Simulation summary

Crystal & Space group & System & Method & Remark & Result & measured \\
\hline
orthorhombic tin monosulfide & Pnma & cell and ions relaxed in r2SCAN+rVV10 & r²SCAN+rVV10 with independent particles and r²SCAN+rVV10's gap & at long wavelengths & RI 3.59; optical anisotropy Δn 0.212 & SnS (Pnma): refractive index = 3.6 (single crystal, doped, infrared reflectivity) \\
periclase (magnesium oxide) & - & - & r²SCAN+D4 & - & C$_{33}$ 319 GPa; C$_{44}$ 158 GPa; C$_{66}$ 158 GPa & C44 = 148 GPa (single crystal, 293 K, ultrasonic) \\
L21 Co$_{2}$TiSn & - & - & optB88-vdW & - & mean atomic volume 14.0 Å^3/atom & volume = 14.02 Å³/atom (diffraction) \\
rock-salt CaTe & Fm-3m & - & revPBE+D3 & - & mean atomic volume 30.7 Å^3/atom & volume = 31.93 Å³/atom (diffraction) \\
HfAu2 & I4/mmm & - & revPBE+D3 & - & net spin moment 0.00 μB/atom & - \\
Fe$_{4}$O$_{5}$ & Cmcm & - & rev-vdW-DF2 & - & formation energy -1.24 eV per atom & - \\
Ca4GdO(BO3)3 & Cm & - & revPBE & - & formation energy -2.84 eV per atom & - \\
Li$_{2}$Mo$_{2}$O$_{5}$(SeO$_{3}$)$_{2}$ & Pmn2$_{1}$ & - & PBE+U & - & lattice parameter along the a axis 8.426 angstrom; length of lattice vector b 17.011 angstrom; c-axis lattice parameter 19.646 angstrom & - \\
alpha-GeTe & R3m & - & OFR2 & - & lattice parameter along the a axis 4.152 angstrom; c-axis lattice parameter 10.633 angstrom & a = 4.162, c = 10.672 Å (polycrystal, 295 K, XRD) \\
BeAl2O4 & Pnma & - & r²SCANh & - & bulk modulus B$_{0}$ 242 GPa & bulk modulus = 242 GPa (high-pressure X-ray diffraction) \\
pyrite-type manganese ditelluride & Pa$\bar{3}$ & - & optB88-vdW & - & mean atomic volume 24.6 Å^3/atom & volume = 27.89 Å³/atom (diffraction) \\
alpha-Ti & P63/mmc & - & vdW-DF3-opt2 & - & lattice parameter along the a axis 2.909 angstrom; c-axis lattice parameter 4.605 angstrom & a = 2.95, c = 4.68 Å (hcp (α), 293 K, X-ray diffraction) \\